First-principles data

Formula  Space group  System  Method  Result  measured
GeMnP3  Pnma, no. 62  -  DFT-PBE  volume 16.4 Å³ per atom  -
BiFe2LaO6  R3, no. 146  under biaxial strain of -1.6% in the (0001) plane  DFT-r2SCAN  largest spin moment on one atom 3.911 μB; energy relative to the unstrained cell 6.916 meV/atom; mean in-plane stress, positive in tension -5.632 GPa  -
Au2CuSn3  P-3m1, no. 164  -  PBE+D3(BJ)  density of states within about 0.4 eV of the Fermi level 0.343 states/eV per atom  -
CuScW2O8  P2  -  DFT-PBEsol  density 7.425 g/cm³; mean distance to the nearest neighbour 1.896 Å; lattice constant a 4.754 Å; lattice constant b 5.727 Å; lattice constant c 4.963 Å; β of the conventional cell 90.85 °  -
LiC  Immm  +3% biaxial strain in the (010) plane  DFT-PBEsol  lattice constant a 3.680 Å; lattice constant b 4.788 Å; lattice constant c 5.466 Å; density 1.307 g/cm³; mean distance to the nearest neighbour 1.727 Å; shortest distance from C to its first shell of neighbours 1.259 Å  LiC (Immm): a = 3.652, b = 4.831, c = 5.434 Å (diffraction, on the paper's own axes); unstrained LiC (orthorhombic, Immm): density 1.3 g/cm³
CuLa  Pm-3m, no. 221  -  r2SCAN+rVV10  volume 23.9 Å³ per atom  -
AlBN3Y  P3m1, no. 156  -  DFT (LDA)  volume 10.8 Å³ per atom  -
InN4Sc2Y  P2/m, no. 10  under biaxial strain of +1.2% in the (001) plane  PET-OMAD-S (machine-learned potential)  energy relative to the unstrained cell 4.080 meV/atom; mean in-plane stress, positive in tension 4.433 GPa  -